Crystal  Symmetry  Case  experimental value  Method  Remark  Result
SnIn$_2$MgN$_4$  I-42m  -  -  r2SCAN+D3(BJ)-ATM  -  atomic volume 14.7 Å^3/atom
Ni$_3$Pt  R-3m  -  -  DFT-HSE06  -  atomic volume 12.6 Å^3/atom
BiAlCdTe  Cm  -  -  DFT-PBEsol  -  atomic volume 33.0 Å^3/atom
Zr$_5$HfC$_3$N$_3$  P3m1  -  -  DFT-HSE06  -  theoretical bandgap energy 0.00 eV
CaNa2S2  P-3m1  -  -  PBEsol on HSE06 bands + SOC  -  directionally averaged electron mobility at 300 K 99.18 cm²/(V s); electron mobility (⊥ c, 300 K) 98.40 cm²/(V s); 300 K electron mobility along the crystallographic c-axis 100.8 cm²/(V s)
Zn$_3$SrSi  I4mm  -  -  PBEsol+D3(BJ)  -  atomic volume 18.0 Å^3/atom
MgS  P4$_2$/mnm  -  MgS (halite structure, Fm-3m): refractive index 2.27 (at 589 nm); MgS (rock-salt, Fm-3m): electronic permittivity 5.11  DFT-r2SCAN  -  mean clamped-ion dielectric constant 3.619; zero-frequency electronic refractive index (directional average) 1.903; optical birefringence (extraordinary minus ordinary) -0.003
Al$_4$Ga$_3$InLa$_2$Ba$_2$  I4mm  -  -  PBEsol+D3  -  electronic density of states near the Fermi level (within about 0.4 eV) 0.728 states/eV per atom
Ta$_3$HfC$_4$  Pm-3m  -  -  DFT-PBEsol  -  lowest q = 0 optical phonon frequency ν$_{opt}$ (minus sign if imaginary) 156.9 1/cm; electron-phonon coupling parameter 0.662; electronic mean free path at T = 300 K 5.585 nm
Al$_2$PtRu  Pmmm  -  -  DFT (LDA)  -  atomic volume 13.4 Å^3/atom
RhLi$_3$O$_4$  Cmmm  -  -  OFR2  not the ground state  heat of formation -1.54 eV/atom
Ti$_2$SiC  R3m  -  -  DFT-r2SCAN  -  atomic volume 12.9 Å^3/atom
Ba3Ca  P4/mmm  -  -  DFT-PBEsol  doubtful  ⟨v$_F$⟩ 2.175 10⁵ m/s; direction-averaged ω$_p$ 2.364 eV; basal-plane Drude plasma energy ħω_p 2.329 eV; direction-averaged resistivity scaling figure of merit (ρ$_{0λ}$) 24.97 10⁻¹⁶ Ω m²
MgScNO  Pmma  -  -  DFT-r2SCAN  -  electron effective mass 0.73 mₑ
Pb2HgSSe2  Imm2  -  -  DFT-PBEsol  without LO-TO splitting  highest-frequency Γ mode without LO–TO splitting 175 1/cm
PbSnMgAs$_2$  Cm  -  -  AM05  -  electronic density of states near the Fermi level (within about 0.4 eV) 0.275 states/eV per atom
SnLi$_2$O$_3$  Cmc2$_1$  -  -  rigid-ion Morse (force field)  -  lowest q = 0 optical phonon frequency ν$_{opt}$ (minus sign if imaginary) 46.49 1/cm
alpha-Li$_3$BN$_2$  -  pressure: 10 GPa  Li3BN2 (P42/mnm) at ambient pressure: volume 9.45 Å³/atom (diffraction)  PET-OMat-S (machine-learned potential)  -  atomic volume 8.4 Å^3/atom
Ga$_6$Sr  P4/mmm  -  -  DFT-HSE06  -  atomic volume 21.2 Å^3/atom
PtWZr$_6$  I4/mmm  [110] axis strained uniaxially by -2.4%  -  PET-MAD-S 1.6 (machine-learned potential)  -  atomic volume 20.9 Å^3/atom
AuAg$_3$CsRbAs$_2$  Cm  -  -  DFT-PBEsol  -  lowest q = 0 optical phonon frequency ν$_{opt}$ (minus sign if imaginary) 32.52 1/cm
Bi$_2$Ca$_4$O  I4/mmm  shear strain of +2.25% between the [001] and [110] directions  -  PBE0  -  theoretical smallest direct gap 2.451 eV
Au$_3$AsSe$_4$  P-43m  using the Ag$_3$AsSe$_4$ cell parameters  -  DFT (LDA)  -  electronic density of states near the Fermi level (within about 0.2 eV) 0.611 states/eV per atom
C40 NbSi$_2$  -  -  -  PET-MAD-S 1.6 (machine-learned potential)  without LO-TO splitting  highest-frequency Γ mode without LO–TO splitting 375 1/cm